Crystal; Symmetry; Functional; Average volume per atom [Å3/atom]; experiment
Ti4BN2; C2/m; r2SCAN; 11.5; -
NdIrBr; R-3m; rev-vdW-DF2; 28.1; -
nickel palladium silicide NiPdSi₂; Pmc2₁; r2SCAN; 13.3; -
zirconium nitride Zr₈N₅; P-4m2; PBEsol; 14.6; -
Zr₂CBi₂; R-3m; r²SCAN+rVV10; 22.6; -
manganese fluoride Mn₇F₁₆; R-3; r²SCAN+U; 13.6; -
NaCu7Sb8F48; Fm-3m; r2SCAN; 16.6; -
palladium indium antimonide Pd₈InSb₂; C2/m; r2SCAN; 16.7; -
ruthenium silicide RuSi₃₁; Cm; r2SCAN; 20.1; -
intermetallic Y₂Co₂Al; Immm; r2SCAN; 19.1; -
potassium copper niobium selenide K₂CuNbSe₄; Fddd; r²SCANh; 29.5; -
scandium indium nitride Sc₄InN₃; P6₃/mmc; r2SCAN; 14.2; -
hafnium tantalum carbide HfTaC; F-43m; r2SCAN; 14.9; -
Zr3Cu4Ge2; P-62m; r2SCAN; 15.8; -
barium nickel rhenium oxide Ba₂NiReO₆; Fm-3m; r2SCAN; 13.0; -
Dy2MgTiO6; P21/c; r²SCAN0; 11.1; -
corundum-type Mg₄Ta₂O₉; -; r2SCAN; 10.8; volume = 10.82 Å³/atom (diffraction)
praseodymium molybdenum nitride Pr₃Mo₂N₆; I4/mmm; r2SCAN; 14.3; -
ordered SrTe₀.₅S₀.₅; R-3m; r2SCAN; 32.4; -
intermetallic Hf₂CoCuSn₂; P-4m2; r2SCAN; 19.0; -
Al₂CS; P-3m1; HSE06; 16.6; -
ZrCoSi3; Cmmm; r2SCAN; 14.8; -
SiTe; Cmc21; r2SCAN; 30.0; -
ZnInGaO₄ (indium gallium zinc oxide); Cmcm; r2SCAN; 11.9; -
Cd2GeSiAs4; I-4; r2SCAN; 24.6; -
ordered Hf₁.₅Zr₀.₅C; R-3m; r2SCAN; 16.7; -
yttrium copper gold antimonide Y₄Cu₂AuSb₈; I-42m; r²SCAN+rVV10; 24.1; -
Li₂In₂SiS₆; Cc; r²SCAN+rVV10; 21.8; volume = 21.87 Å³/atom (296 K, diffraction)
CdZn₃₁O₁₆Se₁₆; C2; r²SCANh; 16.5; -
silver scandium telluride AgScTe₂; P-42₁m; r²SCAN+rVV10; 26.4; -
CdIn4P4Se; R3m; r²SCAN+rVV10; 26.0; -
Nb16V15TeO80; Cm; r2SCAN; 16.5; -